Computed values

| Crystal | Symmetry | System | expt. | Method | Remark | Result |
|---|---|---|---|---|---|---|
| monoclinic Be3Cu2S4 | No. 5 | - | - | DFT-r2SCAN | - | total magnetic moment per atom 0.0 μ_B/atom |
| rhombohedral GeSSeSn | No. 160 | - | - | DFT-r2SCAN | - | total magnetic moment per atom 0.0 μ_B/atom |
| rhombohedral B4Fe3LaO12 | No. 155 | - | volume = 10.09 Å³/atom (diffraction) | r2SCAN+U | - | atomic volume 10 Å3/atom |
| orthorhombic Lu2NiSi3 | No. 20 | - | - | DFT-r2SCAN | - | atomic volume 17 Å3/atom |
| cubic As3Gd4Te | No. 221 | - | - | DFT-r2SCAN | - | maximum atomic magnetic moment μ_max 7.05 μB; μ0M 0.00 T; abs(P(EF)) 0.0 %; FM stabilisation energy against the most favourable competing order -15 meV per magnetic atom |
| cubic AsCs2K | No. 198 | - | - | DFT-PBE | - | total magnetic moment per atom 0.0 μ_B/atom |
| tetragonal NiPd3Zn | No. 129 | - | - | DFT-r2SCAN | - | density ρ 10.75 g/cm³; ΔE vs. competing phases 35 meV/atom; E_coh per atom 3.94 eV atom⁻¹; DOS at EF 0.59 per eV per atom |
| orthorhombic Cl3Sc2 | No. 55 | - | - | DFT-HSE06 | - | computed Eg (direct) 1.26 eV |
| monoclinic FO2Tl2 | No. 12 | - | - | r2SCAN+rVV10 | - | atomic volume 18 Å3/atom |
| rhombohedral C4Cs3Cu | No. 166 | - | - | DD-r2SCANH with spin-orbit coupling | - | minimum direct energy gap less the fundamental gap with the dielectric-dependent hybrid DD-r²SCANH 0.03 eV |
| orthorhombic CrO4Tb | No. 36 | double counting: following, kelvin: 600 | - | PBEsol+DMFT at 600 K | 4f levels left out | magnetic-ion character at the poorer band edge in DMFT, set to 0 if gapless or if a wide band determines the gap 0.0 % |
| orthorhombic Ba2CuLaSe4 | No. 36 | - | - | r2SCAN+rVV10 | - | atomic volume 30 Å3/atom |
| KLa5Bi4Te2 | P-3m1 | - | - | DFT-HSE06 | - | computed energy gap 0.0 eV |
| monoclinic BKOS | No. 9 | - | - | r2SCAN+rVV10 | - | atomic volume 20 Å3/atom |
| CsCoO2 | Cc | - | - | r2SCAN+U | - | density ρ 4.31 g/cm³ |
| trigonal BaSe2Zn | No. 152 | - | - | DFT-r2SCAN | - | atomic volume 31 Å3/atom |